First-principles data

Mo$_{2}$TaNb$_{2}$ (space group I4/mmm) by PBEsol → lowest zone-center optical phonon frequency (negative if imaginary) 91.81 cm-1, phonon-induced electrical resistivity parallel to the basal plane at 300 K 6.764 uOhm cm, phonon-limited electrical resistivity ρ$_{c}$ at 300 K 8.482 uOhm cm, electron-phonon interaction constant lambda 0.431, 300 K electron mean free path 9.579 nm
Al$_{2}$PtIr (space group P4/mmm) by HSE06 → E$_{form}$ -1.1 eV atom⁻¹
magnesium indium telluride (space group P-42m) by r2SCAN → lowest zone-center optical phonon frequency (negative if imaginary) 44.00 cm-1, lattice thermal conductivity (κ$_{xx}$ + κ$_{yy}$ + κ$_{zz}$)/3 at 300 K 4.070 W m-1 K-1, phonon thermal conductivity perpendicular to the c-axis at 300 K 4.592 W m-1 K-1, c-axis κ$_{lat}$ at 300 K 3.026 W m-1 K-1, directionally averaged lattice thermal conductivity at 300 K without isotope scattering 4.138 W m-1 K-1
HgCoC$_{4}$N$_{4}$Se$_{3}$S (space group P1) by r2SCAN → maximum local spin moment 2.478 Bohr magnetons
SnKAs (space group P3m1) by PBEsol → directional harmonic mean hole mass ⟨1/m$_{h}$*⟩⁻¹ 0.335 mₑ, polycrystalline shear modulus in the Voigt-Reuss-Hill approximation 15.27 GPa, VRH Young's modulus 38.57 GPa, elastic stiffness c11 60.28 GPa, elastic stiffness c12 16.58 GPa
MoRu$_{2}$Nb$_{3}$ (space group Amm2) by PBEsol → DOS within ~0.2 eV of E$_{F}$ 0.836 states/eV per atom, polycrystalline shear modulus in the Voigt-Reuss-Hill approximation 92.94 GPa, VRH Young's modulus 246.5 GPa, Drude plasma energy ħω_p averaged over directions 5.053 eV, ⟨ρλ⟩ (orientational average) 9.329 10⁻¹⁶ Ω m², ν$_{VRH}$ 0.326
Al4GaN5 (space group Immm), -2.4% biaxial strain in the (001) plane by r2SCAN → unit-cell edge length a 2.813 Å, cell parameter along the b axis 3.978 Å, lattice parameter c 14.54 Å, density 5.056 g/cm³, average nearest-neighbor distance 1.989 Å, shortest Ga–neighbor distance in the first coordination shell 1.989 Å
Al$_{2}$In$_{4}$AsPSb$_{4}$ (space group C2), at 2 GPa by HSE06 → calculated VBM–CBM gap 0.8 eV
ScK$_{2}$RbCl$_{6}$ (space group R-3) by r2SCAN → atomic volume 32 Å³/atom
CdNiSnSe4 (space group I-4) by MACE-MPA-0 (machine-learned potential) (remark: not the ground state) → bulk elastic modulus 24 GPa
ordered Hf$_{0.5}$Ti$_{0.5}$Al (space group P4/mmm) by HSE06 → DOS within ~0.2 eV of E$_{F}$ 0.558 states/eV per atom, avg. Fermi velocity v$_{F}$ 5.336 10⁵ m/s
Zn$_{2}$CuNiAu$_{2}$Ti$_{2}$ (space group P-4m2) by PBEsol → bulk elastic modulus 159 GPa
CuCa$_{2}$SrN (space group P4/mmm) by r2SCAN → density 3.363 g/cm³, average nearest-neighbor distance 2.644 Å, unit-cell edge length a 4.799 Å, lattice parameter c 5.260 Å, average Cu-site bond length (12 nearest neighbors) 3.504 Å
TiSi$_{2}$O$_{6}$ (space group C2) by r2SCAN → average distance from Si to its 4 nearest neighbors 1.621 Å, average distance from Ti to its 4 nearest neighbors 1.809 Å
TiZnCuAgSe$_{4}$ (space group I-4) by TASK → effective mass of electrons 0.86 mₑ
half-Heusler SnPtZr, +3% uniaxial strain along [001], other dimensions held by r2SCAN → energy relative to the unstrained structure 12.98 meV/atom, uniaxial stress (+ tensile, − compressive) 6.221 GPa
L12 Cu$_{3}$Al, at 3 GPa by r2SCAN (remark: without LO-TO splitting) → highest Γ-point phonon frequency 316 cm-1
Al$_{2}$AsBi (space group C222) by r2SCAN → density 5.175 g/cm³, average nearest-neighbor distance 2.545 Å, unit-cell edge length a 6.029 Å, cell parameter along the b axis 17.94 Å, lattice parameter c 6.015 Å, average Bi-site bond length (4 nearest neighbors) 2.721 Å
Bi$_{3}$Ga$_{3}$Cd$_{3}$SeS$_{2}$ (space group Cm) by BEEF-vdW → DOS within ~0.4 eV of E$_{F}$ 0.076 states/eV per atom
Al$_{3}$Ga$_{5}$TeSe$_{7}$ (space group P3m1), -1.5% biaxial strain in the (0001) plane by rVV10 (remark: without LO-TO splitting) → highest Γ-point phonon frequency 440 cm-1
GaAlSc$_{6}$Si$_{4}$ (space group C2/m), +1.6% biaxial strain in the (001) plane by PBEsol → lowest zone-center optical phonon frequency (negative if imaginary) 92.18 cm-1
CsCdBiBr6 (space group P312) by SOGGA → lowest zone-center optical phonon frequency (negative if imaginary) 21.76 cm-1, mean clamped-ion dielectric constant 3.496, n$_{avg}$ (long-wavelength limit, mean over directions) 1.870, Δn (n$_{e}$ − n$_{o}$) -0.214
Rh$_{5}$Ag$_{2}$ (space group I4/mmm), +3% uniaxial strain along [001] by optB88-vdW → DOS within ~0.2 eV of E$_{F}$ 1.186 states/eV per atom
HfTi$_{5}$N$_{6}$ (space group P-3m1) by r2SCAN → atomic volume 10 Å³/atom
copper zinc silicon sulfide (space group Pc), +1.5% biaxial strain in the (001) plane by r2SCAN → atomic volume 18 Å³/atom; vs expt.: unstrained Cu2ZnSiS4 (Pmn21): volume = 18.26 Å³/atom (296 K, diffraction)
SnMg (space group P-6m2), on the lattice of InSn by r2SCAN → average nearest-neighbor distance 3.322 Å, average Mg-site bond length (12 nearest neighbors) 3.356 Å
ZnPdLaGe$_{2}$ (space group I-4m2), +1% biaxial strain in the (110) plane by r2SCAN → unit-cell edge length a 4.268 Å, lattice parameter c 10.73 Å, density 7.744 g/cm³, average nearest-neighbor distance 2.691 Å, shortest La–neighbor distance in the first coordination shell 3.249 Å, maximum distance from La to its first-shell neighbors 3.429 Å
davemaoite (calcium metasilicate) (space group Pm-3m) by AM05 → total (electronic + ionic) dielectric constant 22; vs expt.: CaSiO3 (wollastonite, P-1): static permittivity = 6.17 (293 K)
RhTa$_{4}$ (space group I4/m) by HSE06 → calculated VBM–CBM gap 0.0 eV
alumina (space group Pnma) by r²SCAN+D3(BJ)-ATM → mean clamped-ion dielectric constant 2.784, n$_{avg}$ (long-wavelength limit, mean over directions) 1.669; vs expt.: Al2O3 (phase not stated): electronic permittivity = 3.1 (square of refractive index), refractive index = 1.76 (at 500 nm, bulk)
CuW (space group P4/mmm), on the lattice of WIr by r2SCAN → DOS within ~0.2 eV of E$_{F}$ 0.677 states/eV per atom, avg. Fermi velocity v$_{F}$ 5.011 10⁵ m/s, Drude plasma energy ħω_p averaged over directions 6.260 eV, ω$_{p}$ (basal plane) 6.872 eV, c-axis Drude plasma frequency 4.809 eV, ⟨ρλ⟩ (orientational average) 8.389 10⁻¹⁶ Ω m²
Ti$_{2}$ZrO$_{6}$ (space group Cm), at 2.5 GPa by DD-RSH-CAM → calculated VBM–CBM gap 5.9 eV